titanium monosilicide(1 1 0) in Fm-3m (thickness t = 7.1 Å) was studied in DFT-PBE, where its WF equals 4.2 eV.
Within DFT (r2SCAN), an I_Se center (6-fold site) in a sheet of Bi2Sb2As2Se2Te7 (substitution level 1/4) is found to have a WF of 4.3 eV.
MoReSe4 (molybdenum rhenium selenide) in Cm was studied in rSCAN, where its density of states N(E) averaged over approximately EF ± 0.2 eV equals 0.399 states/eV per atom.
The (11-20) facet of CoPd intermetallic in P-6m2 (thickness t = 4.0 Å) was studied in DFT-PBEsol, where its net magnetization equals 1.1 Bohr magnetons per atom.
Within DFT-PBEsol, a B_N center in Hf3CN2 in P-3m1 (B doping level: 12.5%) is found to have a density of states N(E) averaged over approximately EF ± 0.4 eV of 0.228 states/eV per atom.
A Tl_Cd center in pyrochlore cadmium pyrotantalate (substitution level 1/8) was studied in SevenNet-l3i5 (machine-learned potential), where its ΔE_sub equals 0.9 eV.
The (1 0 0) facet of GaInAlN3 (gallium indium aluminum nitride) in C2/m (thickness t = 22.5 Å) was studied in DFT (LDA) (remark: doubtful: it includes the strain energy of another functional's geometry), where its surface energy equals 2.3 J/m2.
Within DFT-PBEsol, a Bi_W center (site 1 of 2) in tungsten mononitride in P6_3/mmc (Bi doping level: 6.25%) (remark: doubtful: differences from other cells or methods may come from unequal k-meshes, smearings or other settings) is found to have a density of states N(E) averaged over approximately EF ± 0.4 eV of 0.358 states/eV per atom.
Within DFT (r2SCAN), Sn6C5Ge in P3m1 is found to have a cell parameter a of 3.652 Å and a c-axis lattice parameter of 18.47 Å.
Within DFT-PBEsol, SrCd2As2 in P-3m1 is found to have a cell volume per atom of 25 Å3/atom.
A Bi_Ge center (site 1 of 2) in Ge3SiO8 in C2/m (substitution level 1/9) was studied in DFT-PBE (remark: doubtful), where its total spin magnetic moment of the cell equals 0.918 μ_B.
B substituting for C (next to 3 Si and 1 W) in WSiC2 in P3m1 (1 in 18) was studied in DFT-PBE, where its density of states N(E) averaged over approximately EF ± 0.4 eV equals 0.267 states/eV per atom.
Within PBE+D3(BJ), a sheet of MoSeTe in Pm (2 layers) is found to have a cleavage energy of 0.6 J/m2.
A neutral C_i center in Zr3Mo3Bi2 intermetallic in R32 (32-atom supercell, elemental reference states) was studied in PET-OMat-S (machine-learned potential), where its E_form equals 0.3 eV.
The (10-10) surface of MgS in P63mc (7.0 Å film) was studied in HSE06@PBE, where its calculated band-gap energy equals 3.8 eV.
Within PW91, a Bi_Ge center in SnGeSi2O8 in Cmmm (substitution level 1/4) (remark: doubtful) is found to have a total spin magnetic moment of the cell of 0.918 μ_B.
Within HSEsol, GST124 in R3m (remark: doubtful: the step to a band edge, which was taken from another method's bands, may not hold here) is found to have a calculated band-gap energy of 0.4 eV.
SiGe(0 1 0) in Imm2 (12.9-Å-thick slab passivated with hydrogen) was studied in RPBE, where its VBM depth below vacuum equals 4.3 eV.
A nanosheet of Ga6Te3Se2S was studied in rev-vdW-DF2 (remark: doubtful), where its CBM depth below vacuum equals 4.1 eV.
Within DFT-PBE, a neutral V_Si center in silica in Imma (cell size N_atoms = 36) is found to have a total spin magnetic moment of the cell of 4 μ_B and a largest atomic spin magnetic moment of 0.702 μ_B.
The (110) surface of B2 RuAl in Pm-3m (8.4 Å film) was studied in DFT (LDA), where its density of states N(E) averaged over approximately EF ± 0.2 eV equals 0.848 states/eV per atom.
Within DFT (LDA), Sn substituting for Sb (site 2 of 2) in hexagonal GeSb4Te7 in P-3m1 (1 in 12) (remark: doubtful: it includes the strain energy of another functional's geometry) is found to have a ΔE_sub of -0.2 eV.
Within DFT-PBEsol, a neutral V_Li center (11-fold site) in Sr2Li2CTe in Pmn2_1 (24-atom supercell, elemental reference states) is found to have an E_form of 1.2 eV.
The (001) surface of AlN in Fm-3m (10.1 Å film) was studied in DFT (r2SCAN), where its mean NN distance equals 2.006 Å, its slab thickness d between the centres of the outermost atoms equals 8.151 Å and its shortest interatomic contact equals 1.991 Å.
Within DFT-PBE, P substituting for O (5-fold site) in RbNaH2O2 in Pm (under +1% of biaxial strain in the (001) plane (on the ordered crystal's own axes), 1 in 12) is found to have a cell parameter a of 4.339 Å, a lattice constant b of 4.171 Å, a c-axis lattice parameter of 6.368 Å, an avg. dopant–NN distance of 1.432 Å and a volume change per atom of 4.523 %.
Within r2SCAN+D3(BJ), a neutral V_Te center in HfTeS2 in P2_1/m (cell size N_atoms = 32) (remark: doubtful: the average over energy may be far from the value at the Fermi level itself, and can even change the other way) is found to have a density of states N(E) averaged over approximately EF ± 0.4 eV of 0.034 states/eV per atom.
Within optB88-vdW, ScAl2InN4 (scandium aluminum indium nitride) in Cmmm is found to have a maximum phonon frequency at Γ (simulation cell) of 706.5 cm⁻¹.
Experimentally, CuO (C2/c) has a volume of 10.13 Å³/atom (diffraction). cupric oxide in P4_2/mmc was studied in DFT-PBE, where its cell volume per atom equals 11 Å3/atom.
A nanosheet of Ga4TeSeS2 in Cm (thickness of 2 layers) was studied in r2SCAN+D3(BJ), where its reciprocal of the direction-averaged inverse hole effective mass equals 0.217 m₀.
Na4CuPdF8 (sodium copper palladium fluoride) in P-1 was studied in DFT-PBEsol, where its net magnetization equals 0.1 Bohr magnetons per atom.
A nanosheet of MoSSe in P3m1 (thickness of 3 layers) was studied in HSE06@PBE (remark: doubtful), where its VBM depth below vacuum equals 4.8 eV.
Measurements on undoped AlAs (phase not stated) find a band gap of 2.22 eV (77 K, indirect, excitonic gap, photoluminescence). Within PBE0, a neutral As_i center in wurtzite aluminum arsenide in P6_3mc (cell size N_atoms = 48) (remark: doubtful) is found to have a calculated widest DOS gap near the Fermi level EF of 1.488 eV.